PBEsol predicts that AuCu₆Zn in P4/mmm (fixed NiCu₆Zn cell) has a theoretical band gap of 0.00 eV.
DD-RSH-CAM predicts that Cs2RbAsF6 in Fm-3m (+0.8% uniaxial strain along [110]) has a theoretical band gap of 8.40 eV.
HSE06 predicts that wurtz-stannite Ag₂CdSiS₄ has a theoretical band gap of 2.21 eV. In the lab, it shows a band gap of 2.56 eV (powder, diffuse reflectance).
r2SCAN gives Mn2OsSi in F-43m (remark: not the ground state) a theoretical band gap of 0.00 eV.
LDA gives Mg2STe in R3m (+3% biaxial strain in the (0001) plane) a theoretical band gap of 1.41 eV.
LDA predicts that Cu3Au2Sn in C2/m (-1% biaxial strain in the (010) plane) (remark: doubtful: it relaxed to a cell whose proportions differ from the given one's by over 8%) has a theoretical band gap of 0.00 eV.
HSE03+SOC gives NbRuNiAl in I4̄m2 a theoretical band gap of 0.00 eV.
EV93 predicts that Ba3Sr3SSe3Te2 in Cm has a theoretical band gap of 2.27 eV.
HSE06 gives BeInAlTeSe₃ in P1 a theoretical band gap of 2.15 eV.
HSE06 predicts that Cd2ZnSe3 in Cmc21 has a theoretical band gap of 1.75 eV. When Cd2ZnSe3 (alloy, P63mc) is measured, the band gap is 1.99 eV (295 K, photoluminescence).
r2SCAN+SOC gives Ti₃VCN in Imm2 a theoretical band gap of 0.00 eV.
SOGGA11 gives aluminum orthophosphate (AlPO₄) in Cmcm a theoretical band gap of 5.71 eV. In the lab, AlPO4 (phase not stated) shows an optical gap of 8.1 eV.
PBEsol gives PdIn₃Zn₄ in P4/mmm a theoretical band gap of 0.00 eV.
PBEsol predicts that MgCdZn2O4 in P-42m has a theoretical band gap of 0.76 eV.
LDA gives ScCu₄Ga in Cmmm (fixed YCu₄Ga cell) a theoretical band gap of 0.00 eV.
HSE06 predicts that ordered NbAs₀.₅P₀.₅ in Pc (applied [100]–[010] shear of +3.6%) has a theoretical band gap of 0.00 eV.